r²SCAN run on Mo3Se2Te2 (space group R-3, no. 148), random mixed crystal finished: average volume per atom = 24.3 Å³ per atom
r²SCAN run on Sr6FeIr2O12 (strontium iron iridium oxide) (space group C2/m, no. 12) finished: average volume per atom = 13.8 Å³ per atom
r2SCAN+rVV10 run on PdTiTe4 (palladium titanium telluride) (space group P2/m, no. 10) finished: average volume per atom = 26.7 Å³ per atom
r2SCAN+rVV10 run on Ca-Ni compound Ca2Ni (space group Pnma, no. 62) finished: average volume per atom = 28.6 Å³ per atom
r²SCAN run on Li0.75Ag0.25TaO3 (space group R3c, no. 161), random mixed crystal finished: average volume per atom = 11.1 Å³ per atom
r2SCAN+rVV10 run on LiMg2InSe4 (lithium magnesium indium selenide) (space group Pmn2_1, no. 31) finished: average volume per atom = 26.0 Å³ per atom
r²SCAN run on zirconia (ZrO2) (space group P4_2/nmc, no. 137) finished: average volume per atom = 11.3 Å³ per atom; vs experimental value: volume = 11.13 Å³/atom (diffraction)
r²SCAN run on Ag2.25Cu0.75PS4 (space group Pmn21), random alloy finished: average volume per atom = 20.3 Å³ per atom
r2SCAN+U+rVV10 run on TlMo2O2Cl7 (space group Pmmn) finished: average volume per atom = 24.1 Å³ per atom
r2SCAN+rVV10 run on CSSeTa2 (space group P3m1, no. 156) finished: average volume per atom = 16.6 Å³ per atom
r2SCAN+rVV10 run on Ag2HgSnTe4 (space group I-42m) finished: average volume per atom = 33.3 Å³ per atom
r2SCAN+U run on V0.75Ti0.25O2 (space group Pnma, no. 62), random mixed crystal finished: average volume per atom = 10.9 Å³ per atom
r2SCAN+U+rVV10 run on Br7Mo3Se (space group P3m1, no. 156) finished: average volume per atom = 28.1 Å³ per atom
r²SCAN run on palladium metaarsenate (PdAs2O6) (space group P-31m, no. 162) finished: average volume per atom = 10.6 Å³ per atom
r2SCAN+rVV10 run on lutetium bromide (LuBr3) (space group R-3, no. 148) finished: average volume per atom = 32.5 Å³ per atom
r²SCAN run on IrPTe (space group Pbca, no. 61) finished: average volume per atom = 18.9 Å³ per atom